Computed values

r2SCAN predicts that HPd(201) surface [Pbam, no. 55] has a surface formation energy of 0.87 J/m^2. full matrix elements in PBEsol, on HSE06's bands gives O$_2$Pd [P$\bar{3}$m1, no. 164] (carriers: holes) a hole mobility μ$_h$ (full matrix elements) of 36 cm²/Vs. r²SCAN+rVV10 gives Cl$_4$SSeSnZn$_2$ [Pcca, no. 54] a calculated E$_P$ at the smallest direct gap of 1.17 eV. HSE06 gives Au$_2$CdS$_4$Sn [C2/m, no. 12] (temperature: 300) a BTE-predicted c-direction phonon thermal conductivity κ$_{ph}$ at room temperature in HSE06 of 2.37 W m-1 K-1. r²SCAN+rVV10 predicts that Na2InAlSn4 [P21] has a cell volume per atom of 28.3 Å³ per atom. r2SCAN predicts that B$_4$La$_2$PtRh$_5$ [Pmmm, no. 47] has a net magnetic moment μ of 0.00 Bohr magnetons per atom. PBEsol gives MgN$_4$Ti$_3$ [Pm$\bar{3}$m, no. 221] an E$_f$ of -1.69 eV atom⁻¹. the bands' velocities (r²SCAN, with PBEsol's spin-orbit correction) predicts that BCaPt$_2$ [P6$_2$22, no. 180] (spin-orbit: if heavy) has an unscreened plasma frequency ω$_p$ from the r²SCAN functional of 3.17 eV. r²SCAN+rVV10 with independent particles and HSE06's gap, where absorption reaches 1 per μm predicts that KRbTe$_3$Zr [C2/m, no. 12] (remark: by direct transitions alone, 0.24 eV above the indirect gap) has an E(α = 1 μm⁻¹) of 2.01 eV. HSE06 gives PtS2 [Fd-3m] a calculated smallest direct band-gap energy E$_g$,dir of 2.22 eV. strained cells' levels (r²SCAN, without spin-orbit coupling) gives BrClNa$_2$Rb$_2$Sb$_2$Sn$_2$ [P$\bar{3}$m1, no. 164] a deformation potential constant E$_1$ for electrons of 2.1 eV. r2SCAN predicts that CaH$_3$K [Pnma, no. 62] has a G-modulus of 17 GPa and an E of 43 GPa. r²SCAN+U gives FeGeMgO$_{12}$P$_3$ [R3c, no. 161] a bulk modulus B of 147 GPa. r2SCAN gives Ga$_{13}$P$_5$Sb$_8$ [I$\bar{4}$, no. 82] a density of 5.16 g/cm^3, an E$_{hull}$ (compound itself excluded from the hull) of 45 meV per atom and a cohesive energy (E$_{coh}$) of 3.16 eV atom⁻¹. r²SCAN+rVV10 predicts that In$_5$RbTe$_8$(310) surface [I$\bar{4}$m2, no. 119] has a surface formation energy of 0.46 J/m^2. r2SCAN predicts that In$_9$O$_8$ [Fm$\bar{3}$m, no. 225] has a cell volume per atom of 17.4 Å³ per atom. phonons at Γ and the response to a field (r²SCAN) predicts that CuGaGeTe$_4$ [I$\bar{4}$, no. 82] (temperature: 600, bands: hse06, carriers: electrons, doping: 19) has a total (electronic + ionic) dielectric constant passed to AMSET of 14.0 and an effective polar-optical-phonon (POP) energy of 21 meV. r2SCAN gives fresnoite (Ba$_2$O$_8$Si$_2$Ti) an E$_f$ of -3.29 eV atom⁻¹. r²SCAN+rVV10 predicts that As$_3$CuRb$_2$SiZn [Pm, no. 6] has a net magnetic moment μ of 0.00 Bohr magnetons per atom. r²SCAN+rVV10 gives BiSiTe3 [R-3] (temperature: 300) a c-axis κ$_{lat}$ at room temperature from first-principles Boltzmann transport (r²SCAN) of 0.76 W m-1 K-1. In experiments on it, the thermal conductivity is 0.84 W/(m K) (single crystal, 320 K, less the electrons' part). HSE06 predicts that BaIrMgO$_6$Sr [F$\bar{4}$3m, no. 216] has a calculated smallest direct band-gap energy E$_g$,dir of 1.71 eV. r²SCAN, from the optical spectrum predicts that GeLi$_3$ [P6$_3$/mcm, no. 193] has a Drude plasma frequency of 4.69 eV. r2SCAN predicts that C$_4$CaLa [P4/mmm, no. 123] has an optical transmission window width above the lowest-energy plasmon of 0.98 eV, a spectral bandwidth of optical hyperbolicity of 0.00 eV, a chroma in the L*a*b* color space of 56, a lightness L* of 38, an a* (CIE 1976 L*a*b*) of 55 and a CIELAB b* of 10. r²SCAN+rVV10 predicts that LuTe [P$\bar{6}$m2, no. 187] has a degree of current spin polarization (negative when minority-spin dominated) of 3 %, an RMS Fermi velocity v$_F$,rms of 4.92 10⁵ m/s, a minimum directional plasma frequency of 2.83 eV, a ρ$_{0λ}$ of 30.6 10⁻¹⁶ Ω m², a product of bulk resistivity and mean free path along the most favourable axis of 25.4 10⁻¹⁶ Ω m² and a highest ρλ among the transport axes of 34.1 10⁻¹⁶ Ω m².